Computed values

Calculations on IrLaBr in P-3m1 with r2SCAN+rVV10 yield an E_f of -1.46 eV per atom. With r2SCAN+rVV10, we obtain for YBiS3 in P21/m a conduction-band effective mass of 0.70 m_e. With r2SCAN, we obtain for Rh2NiMg in I-4m2 a density of electronic states at ε_F of 0.91 per eV per atom. Calculations on IrYF6 in R-3 with r2SCAN yield a cohesive energy with SOC of 4.93 eV per atom. With HSE06, we obtain for Sc2BiRb3Se6 in C2/m a computed energy band gap of 2.86 eV. With r2SCAN, we obtain for CaFrH3 in Pm-3m a density of states effective mass for electrons of 0.86 m_e, an effective density of states for electrons at T = 300 K of 2e+19 per cm³, a gap to the next-higher conduction band of 1.50 eV, a hole effective mass of 0.85 m_e, a valence band DOS mass of 3.1 m_e and a valence-band effective DOS at 300 K of 1.4e+20 per cm³. Calculations on PtRuSc2 in P4/mmm with r2SCAN yield an E_f of -1.03 eV per atom. With r2SCAN+rVV10, we obtain for CsS3 in P-1 an avg. Bader vol. (Cs) of 37.0 Å³ and an avg. Bader vol. (S) of 27.9 Å³. With r2SCAN+rVV10 shifted to the HSE06 gap, we obtain for Rb2HfCl4F2 in C2/m a direct absorption edge (α = 1 μm⁻¹) of 5.89 eV, a computed E_onset − E_g of 0.21 eV, a direct absorption edge (α = 10 μm⁻¹) of 5.98 eV, a direct absorption coefficient at 589 nm of 0.00 per μm and an ideal solar conversion efficiency of a 0.5 micron thick PV cell without phonon-assisted absorption of 0.0 %. Calculations on MnCdK2Cl6 in Fm-3m with r2SCAN+U+rVV10 yield a density of states effective mass for electrons of 0.35 m_e, an effective density of states for electrons at T = 300 K of 5.1e+18 per cm³, an energy separation to the next conduction band of the same spin of 1.15 eV, a hole effective mass of 0.69 m_e, a valence band DOS mass of 1.5 m_e and a valence-band effective DOS at 300 K of 4.8e+19 per cm³. With r2SCAN+rVV10, we obtain for SmAg(C2O4)(SO4)·2H2O in P21/c a V/N of 10.4 Å^3/atom. With r2SCAN+U+rVV10, we obtain for MnSrCsI6 in P1 a density of states effective mass for electrons of 8.5 m_e, an effective density of states for electrons at T = 300 K of 6.2e+20 per cm³, an energy separation to the next conduction band of the same spin of 0.04 eV, a hole effective mass of 25 m_e, a valence band DOS mass of 6.5 m_e and a valence-band effective DOS at 300 K of 4.2e+20 per cm³. Calculations on PdNiSrSi2 in I-4m2 with r2SCAN yield an avg. Bader vol. (Sr) of 17.0 Å³, an avg. Bader vol. (Ni) of 15.2 Å³, an avg. Bader vol. (Pd) of 20.2 Å³ and an avg. Bader vol. (Si) of 17.7 Å³. Calculations on ThBiNTe2 in P4/nmm with HSE06 yield a computed energy band gap of 0.66 eV. Calculations on Al4Pt4Y3 in Immm with r2SCAN yield a bulk modulus of 127 GPa. With r2SCAN, we obtain for Cu3Ni2La3 in Cmcm an ε_2^inter(0.5 eV) of 82, an ε_2^inter(0.75 eV) of 50, an ε_2^inter(1 eV) of 41, an ε_2^inter(1.25 eV) of 32, an ε_2^inter(1.5 eV) of 25 and an ε_2^inter(2 eV) of 18. Calculations on Ir2SrGe2 in I4/mmm with r2SCAN (remark: metallic, and in good metals electrons carry most of the heat) yield an electronic contribution to the thermal conductivity at 300 K (Wiedemann–Franz law) of 41 W/(m·K), a bulk-to-shear modulus ratio of 1.44, a longitudinal wave velocity of 4.32 km s⁻¹, a shear-wave speed c_s of 2.59 km s⁻¹, a v_m of 2.87 km s⁻¹, a Debye characteristic temperature of 320 K and a κ_L,min of 0.74 W/(m·K). With r2SCAN+rVV10, we obtain for NaAgPb2Cl6 in R3 a minimum silver–chlorine bond distance d_min of 2.66 Å, a minimum sodium–chlorine bond distance d_min of 2.71 Å and a minimum lead–chlorine bond distance d_min of 2.86 Å. Calculations on Ga8Pd3Ca3 in Immm with r2SCAN yield a wavelength of the reflectance dip of 440 nm and a dip reflectance of 54 %. With r2SCAN, we obtain for Ag3(PO4)2 in P-1 a N_4d(E_F) of Ag in states/(eV·Ag atom) of 0.19, a N_3p(E_F) of P in states/(eV·P atom) of 0.005 and a N_2p(E_F) of O in states/(eV·O atom) of 0.071. Calculations on trisodium bismuthide in P-3c1 with HSE06 yield a computed energy band gap of 0.23 eV. In the lab, Na3Bi (P63/mmc) shows a band gap of 0.36 eV (film, 1 layer, 5 K, scanning tunnelling spectroscopy). Calculations on Li2Mn(SO4)2·2H2O in P2_1/c with HSE06 yield a computed energy band gap of 6.16 eV. With r2SCAN, we obtain for Ba5Nb2O9(O2) in C2/c a m_e* (10° from c*) of 1.3 m_e, a b-axis electron effective mass of 2.7 m_e and an effective mass of electrons at an angle of 10° to the crystallographic a axis of 4.5 m_e. With r2SCAN+U, we obtain for Sr3Fe2WO9 in C2/m a logarithmic derivative of the magnetic moment with respect to volume of 0.08 and a bulk modulus of 161 GPa. Calculations on ZrNaCsCl6 in P-31c with r2SCAN+rVV10 yield a computed energy band gap of 4.27 eV. Calculations on BiAgLa2S5 in Pnma with r2SCAN yield an avg. Bader vol. (Ag) of 20.2 Å³, an avg. Bader vol. (La) of 21.0 Å³, an avg. Bader vol. (Bi) of 21.5 Å³ and an avg. Bader vol. (S) of 26.3 Å³. Calculations on FeMg2AsO6 in R3 with r2SCAN+U yield an effective mass of conduction electrons within the a–b plane of 4.1 m_e and a c-axis electron effective mass of 4.8 m_e. Calculations on PtMg6 in Cmcm with r2SCAN (remark: metallic, and in good metals electrons carry most of the heat) yield a bulk-to-shear modulus ratio of 1.83, a longitudinal wave velocity of 4.95 km s⁻¹, a shear-wave speed c_s of 2.78 km s⁻¹, a v_m of 3.10 km s⁻¹, a Debye characteristic temperature of 337 K and a κ_L,min of 0.78 W/(m·K). With r2SCAN+rVV10, we obtain for C6H9ClINO in P21/c an avg. Bader charge (C) of 0.00 e, an avg. Bader charge (H) of 0.34 e, an avg. Bader charge (O) of -1.24 e, an avg. Bader charge (N) of -1.22 e, an avg. Bader charge (I) of 0.15 e and an avg. Bader charge (Cl) of -0.75 e. Calculations on BaLa2Te3 in Immm with r2SCAN+rVV10 yield an avg. Bader charge (Ba) of 1.26 e, an avg. Bader charge (La) of 1.56 e and an avg. Bader charge (Te) of -1.46 e. Calculations on Ga2AgMgSc4 in R-3m with r2SCAN yield a V_zz(Ga) of 0.03 ×10²¹ V/m². With r2SCAN, we obtain for FeCrHf in Imma a local magnetic moment on Hf of -0.26 μB and a local magnetic moment on Fe of 2.26 μB.